First-principles data

DFT (PBEsol) gives Ba1 Se3 Si1 (space group C2/m) a K0 of 29 GPa.
PET-MAD-S 1.6 (machine-learned potential) predicts that Be4 Cd1 S4 Se1 (space group R3m) has a frequency of the lowest Γ-point optical mode (negative values denote imaginary frequencies) of 42.94 cm⁻¹.
DFT (r2SCAN) predicts that Ca3 F2 Ge1 (space group Cmcm) (in the Ca3SnF2 lattice) has a mean nearest-neighbour (NN) spacing of 2.471 Å and a mean distance between the germanium site and the 8 closest atoms of 3.365 Å.
MACE-MPA-0+D3(BJ) (machine-learned potential) gives Ag2 B1 Ga1 O4 (space group I-4) (under biaxial strain of +0.75% in the (001) plane) a volume of 11.4 Å³/atom.
DD-RSH-CAM gives MgCN2 (space group Pnma) (at 3 GPa) a calculated Eg (direct) of 7.204 eV.
DFT (PBEsol) gives cristobalite-type AlPO4 (space group I-4) (uniaxial [100] strain of +0.75%) a volume of 15.9 Å³/atom. Experiment gives unstrained AlPO4 (P3121) a volume of 12.89 Å³/atom (diffraction).
OFR2 gives α-B (space group R-3m) (+2.4% biaxial strain in the (0001) plane, other dimensions held) a strain energy Es of 13.09 meV per atom and an average in-plane normal stress (+ tensile, − compressive) of 11.71 GPa.
hybrid DFT (HSE06) gives Mg2 Pd3 Y1 (space group P4/mmm) a second-order elastic constant C33 of 107.1 GPa, a second-order elastic constant C44 of 37.99 GPa, a VRH Poisson's ratio of 0.374, an aggregate compressional wave velocity VP of 4.191 km/s, a shear sound speed (polycrystalline) of 1.877 km/s and a Debye temperature derived from elastic moduli of 241.2 K.
DFT-LDA predicts that LiNbOsSn (space group F-43m) has a static dielectric constant of 45.2.
r2SCAN+rVV10+SOC gives Cu2CdGeS2Se2 (space group C2) a volume of 21.1 Å³/atom.
hybrid DFT (HSE06) gives hexagonal CdSe (+3.38% shear, axes [1-100] and [0001]) a calculated Eg (direct) of 1.531 eV. When unstrained CdSe (P63mc) is measured, the band gap is 1.7 eV (300 K).
DFT (r2SCAN) predicts that Sn2Cd4SeTe5 (space group P3m1) has a second-order elastic constant C44 of 25.63 GPa, a VRH Poisson's ratio of 0.305, an aggregate compressional wave velocity VP of 3.493 km/s, a shear sound speed (polycrystalline) of 1.850 km/s and a Debye temperature derived from elastic moduli of 201.5 K.
DFT-LDA predicts that Zr2WMo3N6 (space group P312) has a ΔHf of -1.35 eV atom⁻¹.
hybrid DFT (HSE06) predicts that In1 O3 Y1 (space group Pnma) (under biaxial strain of -1.5% in the (001) plane) (remark: without LO-TO splitting) has a highest optical phonon frequency at Γ of 654 cm⁻¹. In experiments on unstrained In1 O3 Y1 (P63cm), the highest zone-centre phonon is 611 cm⁻¹ (powder, 295 K, Raman).
HISS+SOC gives Al2 Ba1 Hg2 Mg1 (space group P-3m1) a volume of 24.7 Å³/atom.
DFT (r2SCAN) predicts that MgHf2Au3 (space group P4/mmm) has a volume of 18.7 Å³/atom.
PBEsol+D3(BJ) gives Ag1 C1 N1 (space group R3m) (remark: doubtful: it relaxed to a cell whose proportions differ from the given one's by over 8%) a frequency of the lowest Γ-point optical mode (negative values denote imaginary frequencies) of 125.2 cm⁻¹.
r2SCAN+rVV10 predicts that Co1 Pt2 (space group Immm) has a DOS within ~0.2 eV of EF of 0.704 states/eV per atom, an average band velocity magnitude at EF of 4.501 10⁵ m/s, a DOS spin polarization near EF of -34.33 % and a largest local magnetic moment (spin contribution) of 2.180 Bohr magnetons.
hybrid DFT (HSE06) gives Ba2 Bi1 Nb1 O6 (space group R-3) a calculated Eg (direct) of 3.197 eV. In the lab, Ba2 Bi1 Nb1 O6 (double perovskite, R-3) shows a smallest direct gap of 3.24 eV (film, UV-vis transmission and reflection).
DFT (PBEsol) predicts that Au1 Cs1 Se3 (space group C2/c) (+2.4% shear, axes [001] and [010]) has a frequency of the lowest Γ-point optical mode (negative values denote imaginary frequencies) of 22.48 cm⁻¹.
hybrid DFT (HSE06) predicts that Pb1 S1 Se1 Sn2 Te1 (space group I4mm) has a calculated band gap Eg of 0.27 eV.
PBEsol+SOC predicts that Fe2 Mn1 Pt3 (space group P4/mmm) (remark: not the ground state) has a magnetic moment per atom of 1.80 μ_B/atom.
DFT (PBEsol) predicts that Cs2PdH2 (space group I4/mmm) has a ΔHf of -0.26 eV atom⁻¹.
HSE06+D3(BJ) predicts that 2H-WS2 (uniaxial [1-100] strain of -1%) has a calculated band gap Eg of 1.57 eV. Experimentally, unstrained WS2 (P63/mmc) has a band gap of 1.4 eV (bulk, indirect).
DFT (r2SCAN) gives Co1 Li2 O2 S2 Sr2 (space group I4/mmm) (uniaxial [001] strain of +0.75%) a volume of 16.2 Å³/atom.
PBEsol+SOC predicts that Au1 Cu1 I2 (space group P-4m2) (remark: doubtful: the gap is so narrow that the bands may be crossed or inverted) has a calculated band gap Eg of 0.03 eV.
DFT (r2SCAN) predicts that Sr4CaS5 (space group I4/mmm) has a frequency of the lowest Γ-point optical mode (negative values denote imaginary frequencies) of 55.66 cm⁻¹, a mean high-frequency relative permittivity of 4.331, a direction-averaged n(0) of 2.081 and a double refraction (ne − no) of 0.001.
DFT-LDA gives Co1 Ni1 Rh1 Ti1 (space group Pmmm) (remark: doubtful: it includes the strain energy of another functional's geometry) an E_mix (ref. TiRhCo2 and TiRhNi2, both P4/mmm) of 33.60 meV per atom.
DFT (PBEsol) predicts that HfSnO4 (space group P21/c) has a frequency of the lowest Γ-point optical mode (negative values denote imaginary frequencies) of 83.53 cm⁻¹.
DFT-LDA gives SiSn (space group Amm2) a volume of 25.8 Å³/atom.
HSE12s gives SnGe5C2 (space group Cmm2) (at 2 GPa) a calculated band gap Eg of 0.00 eV.
DFT (r2SCAN) gives Ba1 Bi1 Rb1 (space group P4/nmm) a volume of 53.7 Å³/atom.